Computed values

## 4Hb-tantalum(IV) sulfide, cell parameters taken from TaSe2
LDA results
average DOS within approximately ±0.4 eV of the Fermi level: 0.565 states/eV per atom

## hexagonal Nb5C6 (P6_3/mcm, #193)
r²SCAN results
average DOS within approximately ±0.4 eV of the Fermi level: 0.300 states/eV per atom

## trigonal PtSSe (P-3m1, #164), P-3m1 ordered phase, 25% dissimilar pairs
r²SCAN results
average DOS within approximately ±0.4 eV of the Fermi level: 0.151 states/eV per atom

## Pt3Ni5Si4 (P3m1)
GGA-PBE results
average DOS within approximately ±0.4 eV of the Fermi level: 0.421 states/eV per atom

## trigonal RuSc5N6 (P-3m1, #164)
AM05 results
average DOS within approximately ±0.4 eV of the Fermi level: 0.282 states/eV per atom

## NbTiAlC (P63mc)
GGA-PBE results
average DOS within approximately ±0.4 eV of the Fermi level: 0.352 states/eV per atom

## rhombohedral NbZrHf2O8 (R3m, #160)
r²SCAN+D3(BJ)-ATM results
remark: doubtful
average DOS within approximately ±0.4 eV of the Fermi level: 0.328 states/eV per atom

## orthorhombic TaHfCN (Pmm2, #25)
GGA-PBEsol results
average DOS within approximately ±0.4 eV of the Fermi level: 0.616 states/eV per atom
energy difference ΔE with respect to the P3m1 arrangement having 25% dissimilar-atom pairs: 6.580 meV atom⁻¹

## Fe3Au3O8 (R32)
GGA-PBEsol results
average DOS within approximately ±0.4 eV of the Fermi level: 0.600 states/eV per atom
spin polarization near EF: -56.50 %
maximum atom-resolved spin moment: 2.443 Bohr magnetons

## tetragonal NbHf3O8 (I-42m, #121)
AM05 results
remark: doubtful
average DOS within approximately ±0.4 eV of the Fermi level: 0.338 states/eV per atom

## rhombohedral Co3Y (R-3m, #166), -1.6% biaxial strain parallel to (0001)
GGA-PBEsol results
average DOS within approximately ±0.4 eV of the Fermi level: 1.337 states/eV per atom
spin polarization near EF: -50.79 %
maximum atom-resolved spin moment: 1.331 Bohr magnetons
mean in-plane stress σ∥ (positive = tensile): -3.807 GPa
experiment: unstrained Co3Y (R-3m): ordered moment 0.65 μB (for Co, 50 K, neutron powder diffraction)

## monoclinic Ti5S8 (C2/m, #12)
GGA-PBE results
average DOS within approximately ±0.4 eV of the Fermi level: 0.580 states/eV per atom

## trigonal Sb3AlB2P6 (P31m, #157)
r²SCAN results
average DOS within approximately ±0.4 eV of the Fermi level: 0.189 states/eV per atom

## Co3NiSi8 (I4/mmm), +0.75% biaxial strain in the (001) plane
GGA-PBE results
average DOS within approximately ±0.4 eV of the Fermi level: 0.265 states/eV per atom
elastic strain energy: 0.887 meV atom⁻¹
mean in-plane stress σ∥ (positive = tensile): 1.501 GPa

## Au2Ga3AlP6 (Cm)
GGA-PBE results
average DOS within approximately ±0.4 eV of the Fermi level: 0.273 states/eV per atom

## monoclinic Ti4SSe6Te (Pm, #6)
LDA results
average DOS within approximately ±0.4 eV of the Fermi level: 0.542 states/eV per atom

## Fe7Co6Ni (P2/m), -0.5% biaxial strain in the (001) plane
GGA-PBE results
average DOS within approximately ±0.4 eV of the Fermi level: 0.810 states/eV per atom
spin polarization near EF: -62.36 %
maximum atom-resolved spin moment: 2.813 Bohr magnetons
elastic strain energy: 0.528 meV atom⁻¹
mean in-plane stress σ∥ (positive = tensile): -1.316 GPa

## tetragonal NbSiO4 (I4_1md, #109)
revTPSS results
remark: doubtful: a missing or small moment may come from starting with too little spin, or none
average DOS within approximately ±0.4 eV of the Fermi level: 0.393 states/eV per atom

## monoclinic Ir2Sr3S7 (C2/m, #12)
GGA-PBEsol results
average DOS within approximately ±0.4 eV of the Fermi level: 0.494 states/eV per atom

## V3Sb7 (Im-3m), on the lattice of Mo3Sb7
GGA-PBEsol results
average DOS within approximately ±0.4 eV of the Fermi level: 0.917 states/eV per atom

## trigonal W5TiN6 (P-31m, #162)
GGA-PBE results
average DOS within approximately ±0.4 eV of the Fermi level: 0.439 states/eV per atom

## cubic Ba4Sb3 (I-43d, #220)
GGA-PBEsol results
remark: doubtful
average DOS within approximately ±0.4 eV of the Fermi level: 0.628 states/eV per atom

## tetragonal NbZr2HfO8 (P-4m2, #115), (001)-plane biaxial strain: +1.5%, cell clamped out of plane
GGA-PBE results
remark: doubtful: the average over energy may be far from the value at the Fermi level itself, and can even change the other way
average DOS within approximately ±0.4 eV of the Fermi level: 0.252 states/eV per atom

## rhombohedral SnMn3N (R-3m, #166)
GGA-PBEsol results
average DOS within approximately ±0.4 eV of the Fermi level: 0.682 states/eV per atom
maximum atom-resolved spin moment: 2.692 Bohr magnetons
experiment: SnMn3N (Pm-3m): ordered moment 2.5 μB (powder, for Mn, 250 K, neutron diffraction)